DFT results

1. ScCo3B2 [P6/mmm], +1.5% shear strain between [11-20] and [0001]: PET-OMat-S (machine-learned potential) energy relative to the unstrained cell 1.088 meV/atom, shear stress 2.244 GPa
2. C4H12Si [Pnma], at 2 GPa: HSE06+D3 theoretical smallest direct gap 7.658 eV
3. LiBiO3 [R3c], on the lattice of LiNbO3: HSE theoretical band gap 2.16 eV [observed: unstrained LiBiO3 (Pccn): optical gap 1.63 eV (diffuse reflectance)]
4. HoSCl [Pmmn], at 2 GPa: rev-vdW-DF2 volume 24.6 Å³ per atom
5. C5FeO5 [C2/c]: rVV10 volume 15.2 Å³ per atom [observed: volume 16.01 Å³/atom (diffraction)]
6. Fe2P [I4/mcm]: MACE-MPA-0 (machine-learned potential) formation energy -0.24 eV per atom [observed: Fe2P (P-62m): formation enthalpy -39 kcal/mol (298 K)]
7. Ga6AsBi5 [C222]: PET-MAD-S 1.6 (machine-learned potential) bulk modulus 45 GPa
8. Sn5SSe4 [C2/m]: GGA-PBEsol shear modulus (Hill average) 31.92 GPa, Young's modulus (Hill average) 80.64 GPa, Poisson's ratio (Hill average) 0.263, longitudinal speed of sound in a polycrystal 4.045 km/s, transverse speed of sound in a polycrystal 2.294 km/s, elastic Debye temperature 257.1 K
9. Ga2AlAs3 [C222]: GGA-PBEsol mean electron effective mass 0.06 electron masses
10. MgNb2C [R3m]: r²SCAN theoretical band gap 0.00 eV
11. TeOI2 [P21/c], at 1 GPa: r2SCAN-L theoretical band gap 0.84 eV
12. Ca2CrN3 [P-1]: MACE-MPA-0 (machine-learned potential) formation energy -1.02 eV per atom
13. Fe2CoB2 [Immm]: DFT-LDA (remark: doubtful: it includes the strain energy of another functional's geometry) formation energy -0.35 eV per atom
14. Rb2SiH6 [Fm-3m]: BLYP mean electron effective mass 0.47 electron masses
15. AgHg2InS4 [Cm]: GGA-PBEsol formation energy -0.28 eV per atom
16. Sc4BiSe3 [Pmmm]: GGA-PBEsol formation energy -1.40 eV per atom